C5H4Cl2N2O (Pna21): theory against experiment

### Volume
| source | value | notes |
|---|---|---|
| measured | 12.48 Å³/atom | 100 K, diffraction |
| r2SCAN+rVV10 | 11.9 Å³/atom | calculated |